* WCoN₂ (P6₃/mmc): DFT (r2SCAN) atomic volume 9.7 Å³/atom
* Re₃InN₆ (P6̄2m): DFT (r2SCAN) E_f -0.13 eV atom⁻¹
* Zn2Ge2AsP3 (C2): DFT (r2SCAN) total magnetic moment per atom 0.00 μB per atom
* LiSbS2 (Pnma): DFT (r2SCAN) G 16 GPa, Young's modulus 42 GPa
* Al₇RuNbSi₁₅O₄₈ (P1): r²SCAN+rVV10 atomic volume 12.0 Å³/atom
* Ni₁₂Hf₃Sc (Im3̄m): DFT (r2SCAN) bulk modulus 189 GPa
* MoAgNa₂Cl₆ (P3̄1c): r²SCAN+rVV10 E_f -1.48 eV atom⁻¹
* spinel Cr₂CoO₄(100) slab: DFT (r2SCAN) γ_surf 1.75 J m-2
* Mo₃K₆RbO₁₃ (P1̄): r²SCAN+U E_f -2.07 eV atom⁻¹
* ScCuBaS₃ (Cmcm): hybrid DFT (HSE06) calculated direct band gap 1.99 eV, calculated electronic band gap Eg with SOC included 1.76 eV [expt.: band gap = 2.06 eV (powder, diffuse reflection spectroscopy), optical gap = 2.06 eV (at an unstated temperature, by diffuse reflectance, on a powder)]
* scheelite YLiF₄: hybrid DFT (HSE06) calculated energy band gap 10.33 eV [expt.: band gap = 10.48 eV]
* NiMgO₂ (I4₁/amd): hybrid DFT (HSE06) E_f -2.16 eV atom⁻¹
* Ba3ScHfZrO8F (P4mm): r²SCAN, harmonic minimum optical phonon frequency at q = 0 (r2SCAN, imaginary given as negative) 69 cm-1, highest optical phonon frequency at the Gamma point calculated with r2SCAN without LO/TO splitting 752 cm-1, lowest r2SCAN vibrational frequency among modes that double the unit cell (negative for an imaginary mode) 40 cm-1, r2SCAN imaginary soft-mode frequency (most negative value, 0 if none) 0 cm-1, highest r2SCAN phonon frequency 811 cm-1, mean vibrational frequency from the r²SCAN functional 279 cm-1
* DyNaO₂ (C2/c): r²SCAN+rVV10, without spin-orbit coupling, averaged at 300 K, over all directions mean hole effective mass mh* 3.71 m_0
* NaMoO3 (Cmcm): SCAN E_f -2.08 eV atom⁻¹
* TiCu₂RaS₄ (Ama2): r²SCAN+rVV10 bulk modulus 47 GPa